CTi in Fm-3m (same cell size and shape as ZrC) was studied in LDA, where its density of states within about 0.2 eV of the Fermi level equals 0.186 states/eV per atom and its mean Fermi velocity equals 5.109 10⁵ m/s. Al3Co in Imm2 was studied in PBEsol, where its density of states within about 0.2 eV of the Fermi level equals 0.344 states/eV per atom and its mean Fermi velocity equals 4.542 10⁵ m/s. Cu2NPPb in P4/mmm was studied in PBE, where its density of states within about 0.2 eV of the Fermi level equals 0.663 states/eV per atom. Within LDA, auricupride (AuCu3) is found to have a density of states within about 0.2 eV of the Fermi level of 0.279 states/eV per atom and a mean Fermi velocity of 8.614 10⁵ m/s. D022 Al3Ti ((001) plane strained biaxially by +3%, remaining dimensions unchanged) was studied in LDA, where its density of states within about 0.2 eV of the Fermi level equals 0.524 states/eV per atom and its mean Fermi velocity equals 4.020 10⁵ m/s. Mo2TaTi in P4/mmm (same cell size and shape as TiTaRu2) was studied in PBE, where its density of states within about 0.2 eV of the Fermi level equals 1.111 states/eV per atom, its mean Fermi velocity equals 4.811 10⁵ m/s, its Drude plasma energy (mean over directions) equals 8.033 eV, its Drude plasma energy (in the basal plane) equals 8.106 eV, its Drude plasma energy (along c) equals 7.885 eV and its resistivity times mean free path, ρλ (mean over directions) equals 4.980 10⁻¹⁶ Ω m². Within LDA, In2CO in P3m1 is found to have a density of states within about 0.2 eV of the Fermi level of 0.200 states/eV per atom and a mean Fermi velocity of 4.059 10⁵ m/s. Ag2NiSn in Fm-3m was studied in PBEsol, where its density of states within about 0.2 eV of the Fermi level equals 0.498 states/eV per atom and its mean Fermi velocity equals 6.527 10⁵ m/s. Within revPBE, a sheet of Ti2Sn2MoSe10 is found to have a density of states within about 0.2 eV of the Fermi level of 0.483 states/eV per atom. AlV in P-6m2 (biaxially strained by +1.5% in the (0001) plane) was studied in r2SCAN, where its density of states within about 0.2 eV of the Fermi level equals 0.584 states/eV per atom and its mean Fermi velocity equals 3.932 10⁵ m/s. RuCoNi3Al5 in Amm2 was studied in r²SCAN+rVV10, where its density of states within about 0.2 eV of the Fermi level equals 0.309 states/eV per atom, its spin polarisation near the Fermi level equals -1.18 % and its largest spin moment on one atom equals 1.114 μB. ZrAl3-type Pd3Tl was studied in PBE (remark: doubtful), where its density of states within about 0.2 eV of the Fermi level equals 0.341 states/eV per atom. Within PBEsol, fcc Sn is found to have a density of states within about 0.2 eV of the Fermi level of 0.528 states/eV per atom, a mean Fermi velocity of 15.11 10⁵ m/s and an energy relative to the diamond structure of 15.13 meV/atom. B8MnV in P2/m was studied in PBE (remark: doubtful), where its density of states within about 0.2 eV of the Fermi level equals 0.158 states/eV per atom. Hg3Os4Si3 in C2/m was studied in PBEsol, where its density of states within about 0.2 eV of the Fermi level equals 0.605 states/eV per atom. Within PBE, FeMn3Si4 in R3 (strained +4.5% in shear between [0001] and [11-20]) is found to have a density of states within about 0.2 eV of the Fermi level of 0.986 states/eV per atom. Within AM05, Heusler Co2GeMn is found to have a density of states within about 0.2 eV of the Fermi level of 0.339 states/eV per atom, a mean Fermi velocity of 4.886 10⁵ m/s, a spin polarisation near the Fermi level of 92.34 % and a largest spin moment on one atom of 3.088 μB. When it is measured, the ordered moment is 3.25 μB (for Mn, XMCD). Within SCAN, MoW in Ama2 is found to have a density of states within about 0.2 eV of the Fermi level of 0.409 states/eV per atom. Within PBEsol, AuPb4 in Ccce (strained +5.4% in shear between [100] and [001]) is found to have a density of states within about 0.2 eV of the Fermi level of 0.493 states/eV per atom and a shear stress of 0.882 GPa. Within PBEsol, Co4HfSi4Zr in C2/m (biaxially strained by -0.8% in the (001) plane) is found to have a density of states within about 0.2 eV of the Fermi level of 0.523 states/eV per atom, an energy relative to the unstrained cell of 2.136 meV/atom and a mean in-plane stress, positive in tension of -3.097 GPa. hcp Ag (hcp (A3) input geometry) was studied in LDA (VWN), where its density of states within about 0.2 eV of the Fermi level equals 0.291 states/eV per atom and its mean Fermi velocity equals 12.89 10⁵ m/s. Within LDA, Si2CGe in P3m1 (-2% biaxial strain in the (10-10) plane) is found to have a density of states within about 0.2 eV of the Fermi level of 0.216 states/eV per atom, an energy relative to the unstrained cell of 8.822 meV/atom and a mean in-plane stress, positive in tension of -5.159 GPa. Within vdW-DF2, AgNi in R-3m (remark: doubtful) is found to have a density of states within about 0.2 eV of the Fermi level of 1.167 states/eV per atom and a spin polarisation near the Fermi level of -62.77 %. Within r2SCAN, Si2VZr in Pmn2_1 (strained +1.8% in shear between [001] and [010]) is found to have a density of states within about 0.2 eV of the Fermi level of 0.578 states/eV per atom. Within PBE, TaNbN2 in Pmmn (at 5 GPa) is found to have a density of states within about 0.2 eV of the Fermi level of 0.420 states/eV per atom. Ge in R-3m was studied in LDA, where its density of states within about 0.2 eV of the Fermi level equals 0.409 states/eV per atom and its mean Fermi velocity equals 7.267 10⁵ m/s. Within LAK, HfSi4W2Zr in Pmm2 (external pressure of 4 GPa) is found to have a density of states within about 0.2 eV of the Fermi level of 0.347 states/eV per atom. Within LDA, Co3Fe4Mn in P4/mmm is found to have a density of states within about 0.2 eV of the Fermi level of 1.150 states/eV per atom, a spin polarisation near the Fermi level of -20.98 % and a largest spin moment on one atom of 2.607 μB. Pt2MnGa in Fm-3m (on the lattice of Co2MnGa) was studied in PBEsol, where its density of states within about 0.2 eV of the Fermi level equals 0.649 states/eV per atom, its mean Fermi velocity equals 4.180 10⁵ m/s, its spin polarisation near the Fermi level equals -39.71 %, its elastic constant C11 equals 418.5 GPa, its elastic constant C12 equals 694.2 GPa and its elastic constant C44 equals 238.5 GPa. Within PBE, Li3Ag3Sn2 in Pmm2 (-4.5% biaxial strain in the (001) plane, other dimensions held) is found to have a density of states within about 0.2 eV of the Fermi level of 0.270 states/eV per atom, an energy relative to the unstrained cell of 32.45 meV/atom and a mean in-plane stress, positive in tension of -7.022 GPa. Within LDA, Al5Ti3 in Pmmm (uniaxial [100] strain of +1%) is found to have a density of states within about 0.2 eV of the Fermi level of 0.586 states/eV per atom. Within WC, AuCu2 in I4/mmm is found to have a density of states within about 0.2 eV of the Fermi level of 0.292 states/eV per atom and a mean Fermi velocity of 10.47 10⁵ m/s.